First-principles data

crystal, space group, case, theory, remark, ionization energy [eV], expt.
chalcopyrite GaP0.5As0.5 (110), -, 13.7 Å thin film, r2SCAN meta-GGA, -, 5.34, -
monoclinic Ga3 Ge4 Te4 Tl1, #8, "isolated sheet, 2 ML", HSE06 hybrid DFT, "doubtful: the step to a band edge, which was taken from another method's bands, may not hold here", 4.69, -
Li3Sb, P63/mmc, "(11-20) surface, 4.6 Å film", DFT-LDA, -, 3.62, "Li3Sb (α, Na3As type, P63/mmc): ionisation energy 3.9 eV (photoemissive threshold)"
rhombohedral Ba1 C1 P2 (10-10), #166, 4.5 Å thin film, HSE06@PBE, -, 4.68, -
tetragonal Na4 S4 Sn1 (001), #114, 3.5 Å thin film, HSE06@PBE, -, 6.39, -
rocksalt NaBr (110), -, 4.3 Å thin film, HSE06 hybrid DFT, -, 7.12, -
trigonal Al1 As3 In2 (11-20), #156, 4.3 Å thin film, HSE06 hybrid DFT, -, 5.71, -
wurtzite CdS (10-10), #186, 10.9 Å thin film, HSE06@PBE, -, 6.60, CdS (P63mc): ionisation energy 7.26 eV (photoemission)
Sn3Se2S4, P-1, "sheet, 2 layers", r2SCAN+D3(BJ), -, 6.75, -
orthorhombic O5 Ta2 (010), #65, 6.5 Å thin film, WC, -, 5.64, -
GeSiO4, Pc, "(010) surface, 7.1 Å film", DFT (PBEsol), -, 7.96, -
monoclinic ordered Mg0.8Zn0.2O (100), #12, 17.2 Å thin film, DFT (PBE), -, 4.32, -
orthorhombic ordered W0.5Mo0.5Se2, #51, "isolated sheet, layer number N = 1", r2SCAN+rVV10, -, 5.42, -
rhombohedral F1 N1 Sr2 (11-20), #166, 3.8 Å thin film, DFT (PBE), -, 2.17, -
CaSrO4, I422, "(100) surface, 4.9 Å film", DFT (PBEsol), -, 4.06, -
rhombohedral ordered Mg0.5Zn0.5Se (11-20), #160, 8.3 Å thin film, DFT-LDA, -, 6.06, -
matlockite-type BiOBr, -, "isolated sheet, layer number N = 1", PBEsol+D3, -, 7.13, "BiOBr (P4/nmm): ionisation energy 5.94 eV (as-prepared powder, UPS)"
rhombohedral ordered Ga0.5Al0.5P0.75As0.25 (11-20), #160, 3.9 Å thin film, DFT-LDA, -, 5.87, -
lonsdaleite Ge (11-20), -, H-terminated 8.1 Å slab, DFT (PBE), -, 4.67, -
monoclinic ordered Sn0.5Ge0.5SSe, #10, "isolated sheet, 3 ML", PBEsol+D3(BJ), -, 5.74, -
rhombohedral Cd2 Cl1 P1 (11-20), #160, 6.5 Å thin film, revPBE+D3, -, 5.05, -
orthorhombic ordered NbAs0.5P0.5 (010), #44, 3.4 Å thin film, DFT (PBEsol), -, 4.92, -
Cr1 Ge1 Te3, -, isolated sheet, DFT (PBEsol), -, 5.03, -
LiC, Immm, "(010) surface, 12.1 Å film", PBE+D3(BJ), -, 6.21, -
fluorite-type SrF2 (110), -, 6.1 Å thin film, HSE06@PBE, -, 8.06, "SrF2 (Fm-3m): ionisation energy 10.96 eV (printed as work function, counted from valence band top)"
S6 Sn2 Zr1, -, isolated sheet, HSEsol, -, 7.35, -
rhombohedral ordered Cd0.5Zn0.5S (11-20), #160, 9.8 Å thin film, DFT-LDA, -, 6.11, -
Cd5S3SeTe, R3m, "(11-20) surface, 4.2 Å film", r2SCAN meta-GGA, -, 6.01, -
MgZnO2, P4/mmm, "(110) surface, 6.4 Å film", vdW-DF-C09, -, 4.56, -
GaAl3O6, R-3, "(11-20) surface, 4.8 Å film", PBE0@PBE, -, 8.62, -
tetragonal Ga1 Te2 Tl1 (101), #140, 10.5 Å thin film, LAK, -, 4.82, -
δ-GaSe, #186, "isolated sheet, 2 ML", SCAN, -, 5.74, GaSe (phase not stated): ionisation energy 5.4 eV